Q: What does HSE06@PBE give for InGa5P3As3 (P3m1) (at 3 GPa)?
A: The calculated bandgap is 1.5 eV.

Task: estimate the PBEsol result for tetragonal YPt₂PbP (P4/nmm, no. 129).
Answer: calculated bandgap 0.0 eV

Q: What does LDA give for β-gallium monoselenide (P6₃/mmc, no. 194)?
A: The calculated bandgap is 0.6 eV.
As measured, it has a band gap of 2.0 eV.

Task: estimate the LDA result for orthorhombic AuSe₂NbO₇ (Cmcm, no. 63).
Answer: calculated bandgap 0.6 eV

Q: What does r2SCAN give for PdAuSn8 (C222) (-2.25% biaxial strain in the (001) plane, other dimensions held)?
A: The calculated bandgap is 0.0 eV.

Q: What does HSE06@PBE give for tetragonal Sr₂HfSnO₆ (P4/mmm, no. 123)?
A: The calculated bandgap is 4.1 eV.

Task: estimate the HSE06@PBE result for HfSn3S8 (P2/m) (+0.5% biaxial strain in the (001) plane).
Answer: calculated bandgap 0.9 eV

Q: What does PW91 give for orthorhombic GeHfO₃ (Amm2, no. 38)?
A: The calculated bandgap is 2.5 eV.

Task: estimate the LDA result for hcp iridium (P6₃/mmc, no. 194).
Answer: calculated bandgap 0.0 eV
Experiment gives Ir (fcc, Fm-3m) a band gap of 0 eV (a metal, no gap).

Task: estimate the HSE06 result for trigonal ordered In₀.₅Ga₀.₅N (P3m1, no. 156).
Answer: calculated bandgap 1.3 eV
In the lab, In0.5Ga0.5N (alloy, wurtzite, P63mc) shows a band gap of 1.75 eV (film, 295 K, optical absorption).

Q: What does PBEsol give for orthorhombic ordered NiGe₀.₅Si₀.₅ (Pmc2₁, no. 26) (+1.2% (001) biaxial strain)?
A: The calculated bandgap is 0.0 eV.

Task: estimate the PBEsol result for tetragonal Ta₂WCrN₂ (P4mm, no. 99).
Answer: calculated bandgap 0.0 eV

Q: What does LDA (VWN) give for hexagonal AlBNP (P6̄m2, no. 187) (at 1 GPa)?
A: The calculated bandgap is 0.7 eV.

Task: estimate the PBE+D3 result for alpha-gallium sesquioxide.
Answer: calculated bandgap 2.6 eV
Measurements on Ga2O3 (R-3c) find a band gap of 5.1 eV (α, corundum).

Task: estimate the rSCAN result for orthorhombic WGeSi (Fdd2, no. 43).
Answer: calculated bandgap 0.0 eV

Task: estimate the PBE result for Nb2AsP (Imm2) (+1% biaxial strain in the (001) plane, other dimensions held).
Answer: calculated bandgap 0.0 eV

Task: estimate the HSE06 result for galena (lead monosulfide) (Fm3̄m, no. 225).
Answer: calculated bandgap 1.0 eV
Experiment gives it a band gap of 0.4 eV (galena).

Task: estimate the PBEsol result for monoclinic Mg₂SiGeN₄ (Pc, no. 7) (+1.5% (010) biaxial strain).
Answer: calculated bandgap 3.3 eV

Task: estimate the r2SCAN result for tetragonal Yb₂SO (P4/mmm, no. 123).
Answer: calculated bandgap 0.0 eV

Task: estimate the GLLB-SC result for wurtzite boron nitride (-3% (0001) biaxial strain).
Answer: calculated bandgap 7.2 eV
Measurements on unstrained BN (hexagonal, P63/mmc) find a band gap of 6.4 eV (approximate).

Task: estimate the r2SCAN+D3(BJ) result for wurtzite AlSb (P63mc) (-0.75% biaxial strain in the (0001) plane).
Answer: calculated bandgap 1.5 eV
When unstrained AlSb (phase not stated) is measured, the band gap is 1.6 eV (indirect, conduction minimum near X).

Q: What does AM05 give for In2TeS (Fmmm) (-0.8% uniaxial strain along [001])?
A: The calculated bandgap is 0.0 eV.

Task: estimate the r2SCAN result for HfZrO4 (Pc).
Answer: calculated bandgap 4.3 eV

Q: What does r2SCAN give for monoclinic YScGa₄N₆ (Cm, no. 8) (-1.6% (100) biaxial strain)?
A: The calculated bandgap is 3.1 eV.